{"formula": "ZrTeS4", "sg": "P2/m", "case": "+3.6% shear strain between [100] and [010]", "xc": "HSE06+D3", "computed bandgap [eV]": 1.5}
{"formula": "tetragonal TaVCo2Sb2", "sg": "P-4m2, #115", "xc": "r2SCAN meta-GGA", "mean density of states in a window of roughly ±0.2 eV centred on EF [states/eV per atom]": 0.551, "spin polarization near the Fermi level [%]": 98.30, "largest atomic spin magnetic moment [Bohr magnetons]": 2.137}
{"formula": "trigonal Ga9NAs8", "sg": "P31m, #157", "case": "(10-10) biaxial strain, ε = +2.4%", "xc": "PET-MAD-S 1.6+D3(BJ) (machine-learned potential)", "remark": "without LO-TO splitting", "maximum zone-center phonon frequency (no LO-TO splitting) [cm⁻¹]": 452}
{"formula": "tetragonal Pd2PtAu", "sg": "P4/mmm, #123", "xc": "optB86b-vdW", "remark": "without LO-TO splitting", "maximum zone-center phonon frequency (no LO-TO splitting) [cm⁻¹]": 198}
{"formula": "monoclinic SrGeNb2O8", "sg": "C2/m, #12", "xc": "r2SCAN meta-GGA", "average distance from the Nb site to its 4 nearest neighbors [Å]": 1.851}
{"formula": "Na2ZnSnTe4", "sg": "I-4", "xc": "AM05+U", "directional harmonic mean hole mass ⟨1/mh*⟩⁻¹ [m_0]": 0.430}
{"formula": "trigonal KCu3Se2", "sg": "P-3m1, #164", "xc": "r2SCAN meta-GGA", "directional harmonic mean hole mass ⟨1/mh*⟩⁻¹ [m_0]": 0.576}
{"formula": "hexagonal LiCu6In", "sg": "P-6m2, #187", "xc": "PET-OMAD-S (machine-learned potential)", "lowest Γ-point phonon frequency excluding acoustic modes (imaginary reported as negative) [cm⁻¹]": 90.65}
{"formula": "rhombohedral NiF3", "sg": "R-3c", "xc": "TM", "largest atomic spin magnetic moment [Bohr magnetons]": 0.890}
{"formula": "tetragonal Ti7Al", "sg": "P4/mmm, #123", "xc": "DFT (PBEsol)", "volumetric mass density [g/cm³]": 4.571, "mean nearest-neighbour distance [Å]": 2.829, "unit cell dimension a [Å]": 5.819, "c-axis length [Å]": 3.885, "average distance from the Ti site to its first coordination shell [Å]": 2.927}
{"formula": "rhombohedral Hf3ZrNi2Ga6", "sg": "R3m, #160", "xc": "SevenNet-0 (machine-learned potential)", "E_form [eV atom⁻¹]": -0.5}
{"formula": "cubic ZrPtNi4", "sg": "F-43m, #216", "case": "at 2.5 GPa", "xc": "DFT-LDA", "mean atomic volume [Å³/atom]": 12}
{"formula": "tetragonal ZrVRu2", "sg": "P4/mmm, #123", "xc": "PBEsol+SOC", "mean density of states in a window of roughly ±0.4 eV centred on EF [states/eV per atom]": 1.224, "largest atomic spin magnetic moment [Bohr magnetons]": 0.684, "max. abs. orbital moment on a single atom [Bohr magnetons]": 0.012}
{"formula": "cubic Ba2GaNbO6", "sg": "Fm-3m, #225", "case": "(111) biaxial strain, ε = -1.5%", "xc": "r2SCAN meta-GGA", "mean atomic volume [Å³/atom]": 13}
{"formula": "Na2BaO2", "sg": "P-3m1", "xc": "r2SCAN meta-GGA", "E_form [eV atom⁻¹]": -2.0}
{"formula": "Ba2Cd6BiSb", "sg": "Amm2", "case": "on the lattice of Ba2In6BiSb", "xc": "DFT (PBEsol)", "mean density of states in a window of roughly ±0.2 eV centred on EF [states/eV per atom]": 0.275}
{"formula": "orthorhombic K3AlP2", "sg": "Ibam, #72", "case": "(001) biaxial strain, ε = +2.4%", "xc": "DSH", "computed bandgap [eV]": 1.8}
{"formula": "L21 ScCo2Sn", "case": "at 20 GPa", "xc": "optB88-vdW+SOC", "magnetization M [μB/atom]": 0.3, "expt.": "ScCo2Sn (Fm-3m) at ambient pressure: saturation moment per atom = 0.255 μB (at 4.2 or 5 K)"}
{"formula": "rhombohedral ZnIn2S4", "sg": "R3m", "case": "+1.5% biaxial strain in the (0001) plane", "xc": "r2SCAN+D3(BJ)", "computed Eg (direct) [eV]": 0.596, "expt.": "unstrained ZnIn2S4 (R3m): band gap = 2.86 eV (300 K, direct, allowed, optical)"}
{"formula": "tetragonal SrCu2Te2", "sg": "I4/mmm, #139", "case": "uniaxial strain ∥ [100]: +2.4%", "xc": "BLYP", "mean atomic volume [Å³/atom]": 27}
{"formula": "Y2NiZnSi2", "sg": "Pmm2", "xc": "HSE06 hybrid DFT", "mean atomic volume [Å³/atom]": 19}
{"formula": "hexagonal BN", "sg": "P-6m2, #187", "case": "uniaxial strain ∥ [0001]: +1%", "xc": "r2SCAN meta-GGA", "computed Eg (direct) [eV]": 5.156, "expt.": "BN (hexagonal layered, P63/mmc): smallest direct gap = 6.36 eV (film, 300 K, photocurrent excitation spectroscopy)"}
{"formula": "trigonal InAuNiSn", "sg": "P3m1, #156", "case": "+1.5% biaxial strain in (11-20), no Poisson relaxation", "xc": "DFT (PBEsol)", "λ": 0.404, "electron mean free path at 300 K [nm]": 10.48}
{"formula": "hexagonal WFe5", "sg": "P-62m, #189", "xc": "DFT-LDA", "mean density of states in a window of roughly ±0.2 eV centred on EF [states/eV per atom]": 1.179}